With r²SCAN, we obtain for Li3SnSiO7B (space group P21/m) an E above hull of 69 meV atom⁻¹, a cohesive energy Ec of 5.39 eV atom⁻¹, a density of 3.48 g/cm³ and a ΔEf with SOC of -2.411 eV atom⁻¹.
With r²SCAN, we obtain for RhScB4 (space group Cmmm) an unscreened Drude plasma energy of 3.87 eV, a minimum Drude plasma frequency over polarization directions of 3.37 eV, a lowest plasmon frequency of 22.27 eV, a solar energy absorption of an opaque layer of 51 %, a visible transmittance T_vis at a film thickness of 10 nm of 24 % and a width of the hyperbolic frequency range of 0.00 eV.
With r²SCAN, we obtain for rhombohedral LaOF an electron eff. mass (ab plane) of 1.2 m0.
With r²SCAN, we obtain for Mg2NbRh3 (space group P-3m1) a real part of the dielectric constant at a wavelength of 633 nm of 6.6 and an imaginary part of the relative permittivity at 633 nm of 20.
Calculations on TaNpBa2O6 (space group C2/m) with HSE yield a calculated bandgap of 1.6 eV.
With r²SCAN, we obtain for NbFeIr (space group Imma) a shortest Fe–Fe distance of 2.41 Å, a first-neighbor distance r(Fe–Ir) of 2.50 Å and a first-neighbor distance r(Nb–Fe) of 2.84 Å.
Calculations on 1T-MoS2 with r2SCAN+rVV10 yield a bulk modulus B of 52 GPa. Measurements on MoS2 (P63/mmc) find a bulk modulus of 53.4 GPa (powder, energy-dispersive synchrotron XRD in a diamond anvil cell).
Calculations on Zn3Ag2 (space group C2/m) with r²SCAN (remark: metallic, and in good metals electrons carry most of the heat) yield a bulk/shear modulus ratio of 3.95, a compressional wave velocity of 3.94 km s⁻¹, a S-wave velocity VS of 1.71 km s⁻¹, a vm of 1.93 km s⁻¹, a Debye temperature θD of 232 K and an amorphous limit of the lattice thermal conductivity of 0.67 W/(m K).
With HSE, we obtain for Lu2YbPo4 (space group P2/m) a calculated direct band gap of 0.74 eV and a calculated SOC-corrected band gap of 0.00 eV.
Calculations on Sc3AsN (space group Cmcm) with r²SCAN yield a single-crystal elastic constant C11 of 252 GPa, a single-crystal elastic constant C12 of 59.4 GPa, a single-crystal elastic constant C13 of 64.7 GPa, a single-crystal elastic constant C22 of 176 GPa, a single-crystal elastic constant C23 of 77.8 GPa and a single-crystal elastic constant C33 of 264 GPa.
Calculations on Fe3MnTa2 (space group P63/mmc) with r²SCAN yield a shortest Fe–Fe distance of 2.37 Å, a first-neighbor distance r(Mn–Fe) of 2.45 Å and a first-neighbor distance r(Ta–Fe) of 2.84 Å.
Calculations on AmAgFr2Cl6 (space group Fm-3m) with r2SCAN+rVV10 yield a formation energy per atom of -2.1 eV atom⁻¹.
With r²SCAN, we obtain for CuCe2BaS5 (space group I4/mcm) an electron eff. mass (ab plane) of 9.5 m0 and a conduction-band effective mass along c of 28 m0.
Calculations on TlIrIO6 (space group P312) with r2SCAN shifted to the HSE06 gap yield a refractive index in the long-wavelength limit of 2.39, a high-frequency dielectric constant ε∞ of 5.71, a n at 589 nm of 2.21, a birefringence in the long-wavelength limit of 0.393, a refractive-index anisotropy at 589 nm of 0.226 and a direct absorption onset at α = 1 μm⁻¹ of 1.58 eV.
Calculations on Cu5Ni5Sr2 (space group Pmmm) with r²SCAN yield a mean net atomic charge of Sr from Bader analysis of 1.31 e, a mean net atomic charge of Ni from Bader analysis of -0.29 e and a mean net atomic charge of Cu from Bader analysis of -0.23 e.
Calculations on SnMn2PbO8 (space group Cmmm) with r2SCAN+U yield an E above hull of 97 meV atom⁻¹, a density of 7.00 g/cm³ and a ΔEf with SOC of -1.579 eV atom⁻¹.